Simulation summary

hexagonal tungsten disulfide [No. 194], +1.5% biaxial strain parallel to (0001) / LDA / total energy per atom referenced to zero strain 7.109 meV/atom / half-trace of the in-plane stress tensor (compression negative) 4.514 GPa
TaMoSi2 [R-3m] / r2SCAN / formation energy per atom 0.14 eV/atom
B2 ScAg [Pm-3m] / PET-MAD-S 1.6 (machine-learned potential) (remark: without LO-TO splitting) / highest optical phonon frequency at Γ 162 cm^-1
wurtzite boron arsenide [No. 186], +2.4% (0001) biaxial strain, out-of-plane dimension fixed / PBEsol / total energy per atom referenced to zero strain 17.88 meV/atom / half-trace of the in-plane stress tensor (compression negative) 8.368 GPa
trigonal WMoSe3Te [No. 156] / LDA (remark: doubtful: the gap is so narrow that the bands may be inverted) / m_e* 0.48 m₀
trigonal Ga2Ge2Se2S3 [No. 156] / r²SCAN+rVV10 / theoretical E_g 0.00 eV
monoclinic LaYTa2O8 [No. 3], +2% biaxial strain parallel to (010) / PBEsol / total energy per atom referenced to zero strain 9.296 meV/atom / half-trace of the in-plane stress tensor (compression negative) 5.861 GPa
orthorhombic Nb2Mo2Ge3Si5 [No. 38] / r2SCAN / cell volume per atom 14.6 Å^3/atom
hexagonal manganese telluride [No. 194] / PBEsol / cell volume per atom 21.1 Å^3/atom; vs expt.: MnTe (Fm-3m): volume 26.73 Å³/atom (diffraction)
BeCd3S2Se2 [P3m1] / PET-OMAD-S (machine-learned potential) / formation energy per atom -0.61 eV/atom
tetragonal MnCd3 [No. 123], [100], [001] shear strain component = +2.25% / MACE-MPA-0 (machine-learned potential) (remark: doubtful: it relaxed to a cell whose proportions differ from the given one's by over 8%) / total energy per atom referenced to zero strain 0.875 meV/atom / stress in shear 0.623 GPa
rhombohedral Mg2TiSiO6 [No. 146], at 9 GPa / PBE / cell volume per atom 9.3 Å^3/atom
monoclinic BaFeMn2O6 [No. 12] / PBE+U / cell volume per atom 12.2 Å^3/atom
hexagonal ZrWB4 [No. 187] / r2SCAN / electronic DOS in a window of about ±0.4 eV centered on the Fermi energy 0.179 states/eV per atom
orthorhombic silica [No. 46], +2% (001) biaxial strain, out-of-plane dimension fixed / HSEsol / theoretical E_g 7.37 eV; vs expt.: unstrained SiO2 (quartz, P3121): band gap 9.0 eV (approximate)
monoclinic HfZrCN [No. 10], uniaxial strain ∥ [001]: -1% / PBEsol / lattice constant a 5.629 Å / unit-cell parameter b 3.247 Å / cell parameter along the c axis 5.563 Å / calculated density 10.24 g/cc / average nearest-neighbor distance 2.279 Å / d_min(N–first shell) 2.289 Å
rhombohedral AgCuAl2 [No. 160], +2% biaxial strain parallel to (11-20) / PBE / electronic DOS in a window of about ±0.2 eV centered on the Fermi energy 0.301 states/eV per atom / total energy per atom referenced to zero strain 6.298 meV/atom / half-trace of the in-plane stress tensor (compression negative) 3.061 GPa
ZrSSe, two-dimensional crystal, fixed SnSSe cell / LDA / theoretical E_g^dir 0.738 eV
Ga6AlSb7 [R3m], +2.4% uniaxial strain along [0001] / PBE / theoretical E_g 0.00 eV
orthorhombic BaCa2Ti3O9 [No. 65] / r2SCAN / lattice constant a 5.537 Å / unit-cell parameter b 16.54 Å / cell parameter along the c axis 3.904 Å / calculated density 4.693 g/cc / average nearest-neighbor distance 2.093 Å / d_min(O–first shell) 1.924 Å
open-framework silicon (Si24) / LDA / longitudinal wave speed c_L in a polycrystal 8.118 km/s / v_t (polycrystal) 4.611 km/s / Debye temperature Θ_D from the average sound velocity 548.9 K; vs expt.: Si (Fd-3m): longitudinal speed of sound 8430 m/s, transverse speed of sound 5.33 km/s, Debye temperature 647 K (calorimetric, low-temperature limit, T to 0 K)
monoclinic Si5C4Ge [No. 8], uniaxial strain ∥ [100]: +1% / PBEsol / electronic DOS in a window of about ±0.2 eV centered on the Fermi energy 0.110 states/eV per atom / total energy per atom referenced to zero strain 1.104 meV/atom / uniaxial normal stress (compression negative) 3.336 GPa
cubic lithium [No. 229] / WC / electronic DOS in a window of about ±0.2 eV centered on the Fermi energy 0.478 states/eV per atom / average v_F 8.418 10⁵ m/s
tetragonal AuLi2AsTe4 [No. 111] / r2SCAN (remark: doubtful: it includes the strain energy of another functional's geometry) / formation energy per atom -0.34 eV/atom
cubic tin disulfide [No. 227], uniaxial strain ∥ [110]: +2% / r2SCAN / ε_s 12.7; vs expt.: unstrained SnS2 (P-3m1): static permittivity 17.8 (in the basal plane, infrared reflectivity)
orthorhombic AlBAsSb [No. 25] / PBEsol / cell volume per atom 20.6 Å^3/atom
monoclinic Cd2ZnCl6 [No. 12], +0.8% biaxial strain parallel to (010) / PBE+D3(BJ) (remark: doubtful) / reciprocal of the direction-averaged inverse hole effective mass 2.001 m₀
trigonal MgZnTe2 [No. 156] / LDA / cell volume per atom 29.7 Å^3/atom
tetragonal germanium dioxide, uniaxial strain ∥ [001]: -0.75% / HSE06@PBE / theoretical E_g^dir 3.506 eV; vs expt.: unstrained GeO2 (rutile, P42/mnm): band gap 4.68 eV (10 K, optical absorption)
orthorhombic ScBP2 [No. 38], at 12 GPa / PBEsol / lattice constant a 16.65 Å / unit-cell parameter b 5.096 Å / cell parameter along the c axis 5.134 Å / calculated density 3.590 g/cc / average nearest-neighbor distance 2.011 Å / d_min(B–first shell) 1.812 Å
PbSnO3 [P4mm] / r2SCAN / formation energy per atom -1.57 eV/atom
hexagonal WMoSe4 [No. 187], +2% biaxial strain parallel to (0001) / HSE06@PBE / theoretical E_g^dir 1.750 eV; vs expt.: unstrained WMoSe4 (alloy, P63/mmc): smallest direct gap 1.6 eV (80 K, reflectance)